HfTaO3N (No. 4) | r²SCAN | total magnetic moment per atom: 0.00 Bohr magnetons per atom
CsFeCrF7 (No. 4) | PET-OMat, harmonic (on a structure that the potential relaxed and DFT didn't) | frequency of the softest zone-centre optic mode with a machine-learning interatomic potential (negative when imaginary): 27 1/cm | ω_max(Γ) (MLIP, no LO-TO splitting): 599 1/cm | MLIP-predicted frequency of the softest cell-doubling mode (negative for an unstable mode): 22 1/cm | largest imaginary phonon frequency from a machine-learning potential (given as negative, 0 if none): 0 1/cm | MLIP maximum phonon frequency: 630 1/cm | first moment of the normalised phonon DOS from a machine-learned potential: 256 1/cm
BaIn2SiS6 (No. 1) | HSE | calculated E_gap: 3.43 eV
ScAlCO (No. 166) | r²SCAN+D4 | density: 3.60 g/cm³ | E_compound − E_competing phases: 15 meV per atom
NaPbScF6 (No. 15) | r²SCAN | density: 5.06 g/cm³ | E_compound − E_competing phases: 66 meV per atom | cohesion energy: 4.83 eV atom⁻¹
Ta2VCo (No. 38) | r²SCAN | formation enthalpy: -0.11 eV atom⁻¹
RbTaO3 (rubidium tantalate) (No. 160) | r²SCAN+rVV10 | total magnetic moment per atom: 0.00 Bohr magnetons per atom
As8S14 (P-1) | r²SCAN+D4 | total magnetic moment per atom: 0.00 Bohr magnetons per atom
Hf4ZnC2N (No. 166) | r²SCAN | shear modulus: 131 GPa | elastic modulus: 316 GPa
CuRhF6 (No. 148), transition: Curie | PBE linear response | paramagnetic Curie temperature θ_p from linear-response theory: 285 K | linear-response magnon bandwidth W: 551 meV | D_sw (linear response): 386 meV Å²
CaPt4Be4 (No. 139) | r²SCAN | formation enthalpy: -0.76 eV atom⁻¹
Fe2CrVO6 (No. 146) | r²SCAN+U | density: 5.14 g/cm³ | E_compound − E_competing phases: 10 meV per atom
FeOF (iron oxyfluoride) (No. 31) | r²SCAN+U | density: 4.55 g/cm³ | E_compound − E_competing phases: 7 meV per atom [lab value: FeOF (rutile, P42/mnm): density 4.55 g/cm³ (single crystal, X-ray density, X-ray cell)]
FeSi2O5(OH) (C2) | r²SCAN+U | formation enthalpy: -2.44 eV atom⁻¹
Li7N2Cl (No. 63) | HSE | calculated E_gap: 2.98 eV
Z-phase CrTaN (No. 129) | r²SCAN | bulk elastic modulus: 268 GPa
Pd2Sb (No. 189) | r²SCAN | shear modulus: 24 GPa | elastic modulus: 69 GPa
Lu2Hf2SiS3 (P63/mmc), no spin | GGA-PBE | volume: 19.3 Å³/atom
Na3MoCl6 (P-31c) | GGA-PBE | largest local moment: 2.01 μ_B | net magnetization: 0.00 T | magnetic energy difference ΔE = E_other − E_FM (lowest-energy other order): -2 meV per magnetic atom
NaNi3AlO8 (No. 164) | r²SCAN+rVV10 | shear modulus: 53 GPa | elastic modulus: 133 GPa
CsSnBi (No. 44) | HSE | calculated E_gap: 0.96 eV
NdTl (No. 123) | GGA-PBE | volume: 29.7 Å³/atom [lab value: NdTl (Pm-3m): volume 28.49 Å³/atom (diffraction)]
Chevrel-phase YMo6S8 (R-3) | r²SCAN | formation enthalpy: -1.06 eV atom⁻¹
SrSbAs (No. 63) | r²SCAN+rVV10 | total magnetic moment per atom: 0.00 Bohr magnetons per atom